Computed values

Calculations on GaIn6P7 (R3m, #160) (on the lattice of In6GaAs7) with HSE06 yield a calculated band gap of 0.72 eV.
With DD-r2SCANH, we obtain for GaO4Ta (Cmmm, #65) (+3% uniaxial strain along [100], other dimensions held) a calculated band gap of 3.99 eV. Experiment gives unstrained GaO4Ta (P2/c) a band gap of 4.61 eV (powder, diffuse reflectance).
Calculations on Cu2GaInSe4 (I-4, #82) (+1% uniaxial strain along [110]) with HSE06 yield a calculated band gap of 1.07 eV.
Calculations on C4MoSi2W (P3m1, #156) (+2% uniaxial strain along [0001]) with HSE06 yield a calculated band gap of 0.00 eV.
With r2SCAN+rVV10, we obtain for ZrIr2In (Fm-3m) a calculated band gap of 0.00 eV.
With r2SCAN, we obtain for AlB2As3 (Imm2) a calculated band gap of 0.81 eV.
With HSE06, we obtain for Au4Rb4S3Se (Imm2, #44) a calculated band gap of 2.85 eV.
Calculations on Be2HgSe4Zn (I-4, #82) with SOGGA11-X yield a calculated band gap of 4.34 eV.
Calculations on AlNiRuTi (F-43m, #216) (on the lattice of TiFeNiAl) with HSE06 yield a calculated band gap of 0.00 eV.
Calculations on Au2C2N2OS (Pm, #6) (+1% biaxial strain in the (001) plane) with TPSSh yield a calculated band gap of 2.69 eV.
With HSE06, we obtain for Nb2Ni2Y (I4/mmm, #139) a calculated band gap of 0.00 eV.
With HSE06, we obtain for Si2Ti2V (P4/mbm, #127) (-0.5% uniaxial strain along [110]) a calculated band gap of 0.00 eV.
With r2SCAN+rVV10, we obtain for CsLiMnTe2 (I-4m2, #119) (remark: not the ground state) a calculated band gap of 1.30 eV.
Calculations on GaSbSSe3 (P1) with PBE0 yield a calculated band gap of 2.98 eV.
With AM05, we obtain for HfMg (P4/nmm) (on the lattice of HfCd) a calculated band gap of 0.00 eV.
With optB86b-vdW, we obtain for Pt5Se6Te4 (P3m1, #156) (at 0.5 GPa) a calculated band gap of 0.00 eV.
With CAM-B3LYP, we obtain for 2H beta-GaSe (+0.75% uniaxial strain along [1-100]) a calculated band gap of 4.28 eV. Experiment gives unstrained GaSe (P63/mmc) a band gap of 2.0 eV.
Calculations on InAl7N5AsP2 (Pm) (+1% uniaxial strain along [010]) with sX-LDA (remark: doubtful: the gap is so narrow that the bands may be crossed or inverted) yield a calculated band gap of 0.05 eV.
With r2SCANh, we obtain for Hg3Mg2Se5 (R3m, #160) a calculated band gap of 0.63 eV.
Calculations on 4Ha-Se2Ta (-2% biaxial strain in the (0001) plane) with r2SCAN+D3(BJ) yield a calculated band gap of 0.00 eV. In experiments on unstrained Se2Ta (phase not stated), the band gap is 0 eV (a metal, no gap).
Calculations on Ta4Nb5 (P-3m1) (on the lattice of Ta4W5) with HSE06 yield a calculated band gap of 0.00 eV.
Calculations on AlIn4P5 (R3m, #160) with PBEsol yield a calculated band gap of 0.89 eV. In the lab, Al0.2In0.8P (P63mc) shows a band gap of 1.8 eV (nanostructure, 300 K, broad cathodoluminescence peak assigned to the shell).
With DD-r2SCANH, we obtain for CdMg7O8 (Cmmm, #65) a calculated band gap of 5.82 eV.
Calculations on Cd4HgSTe4 (R3m, #160) (on the lattice of HgZn4STe4) with HSE06 yield a calculated band gap of 0.81 eV.